Ba₂SrZr₃O₉ in Pmm2, No. 25 | SevenNet-0 (machine-learned potential) | average volume per atom 15.2 Å3/atom
Mg₂TiSiN₄ in Pmn2₁, No. 31 | GGA-PBEsol | average volume per atom 11.5 Å3/atom
Fe₆Ga₂N in P4/mmm, No. 123 | r2SCAN meta-GGA (remark: doubtful) | average volume per atom 11.7 Å3/atom
CuCrSnSe₄ in Imma, No. 74 | r2SCAN meta-GGA | average volume per atom 22.1 Å3/atom
TiV3Pb2Ge2 in P3m1 | BEEF-vdW (remark: doubtful) | average volume per atom 19.0 Å3/atom
Sc₅InGaN₇ in R3m, No. 160 | GGA-PBEsol | average volume per atom 11.1 Å3/atom
Sr₈SnPbO₁₂ in R3̄, No. 148 | r2SCAN meta-GGA | average volume per atom 15.8 Å3/atom
spinel magnesium orthogermanate | HSEsol | average volume per atom 9.8 Å3/atom; vs experiment: volume 10.01 Å³/atom (diffraction)
AlAg in Pmma, No. 51 | MACE-MPA-0 (machine-learned potential) | average volume per atom 16.7 Å3/atom; vs experiment: AlAg (R-3m): volume 17.18 Å³/atom (diffraction)
ordered Ga₀.₅Al₀.₅Se in P6̄m2, No. 187, (0001) in-plane biaxial strain of -1% | r2SCAN+D3(BJ) | average volume per atom 24.3 Å3/atom
Mn3Pt5 in P2/m, +0.5% biaxial strain in the (001) plane | PET-OMat-S (machine-learned potential) | average volume per atom 15.2 Å3/atom
MnFe2Si in Fm-3m, +3% biaxial strain in the (001) plane | MACE-MPA-0 (machine-learned potential) | average volume per atom 11.2 Å3/atom; vs experiment: unstrained MnFe2Si (Fm-3m): volume 10.92 Å³/atom (diffraction)
RhTeBr in P3m1, No. 156 | DFT-LDA | average volume per atom 23.4 Å3/atom
Fe₃Ni in Cmmm, No. 65 | DFT-LDA | average volume per atom 10.4 Å3/atom
Fr₂KScCl₆ in Fm3̄m, No. 225 | PET-MAD-S 1.6 (machine-learned potential) | average volume per atom 32.8 Å3/atom
NaZn₂AlSe₄ in Fmm2, No. 42 | N12 | average volume per atom 24.2 Å3/atom
Mg₄ZnCdO₆ in C2, No. 5 | HSE06 hybrid DFT | average volume per atom 10.1 Å3/atom
Zn₃InBiSe₆ in R3, No. 146 | SevenNet-0 (machine-learned potential) | average volume per atom 28.0 Å3/atom
Be2Sn2P3Sb in C2 | vdW-DF2 | average volume per atom 23.5 Å3/atom
Co₄Cu₃Pd in P6̄m2, No. 187 | OFR2 | average volume per atom 11.4 Å3/atom
CuZnGaSe₃ in Cm, No. 8 | GGA-PBEsol | average volume per atom 21.9 Å3/atom
A15 V3Pt in Pm-3n, -2% biaxial strain in the (001) plane | PET-OMat-S (machine-learned potential) | average volume per atom 13.5 Å3/atom; vs experiment: unstrained V3Pt (Pm-3n): volume 13.95 Å³/atom (diffraction)
Fe₃Co₃Pt₂ in Pmm2, No. 25 | GGA-PBEsol | average volume per atom 12.3 Å3/atom
Nb6Ga2C in I4/mmm | PET-OMat-S (machine-learned potential) | average volume per atom 16.6 Å3/atom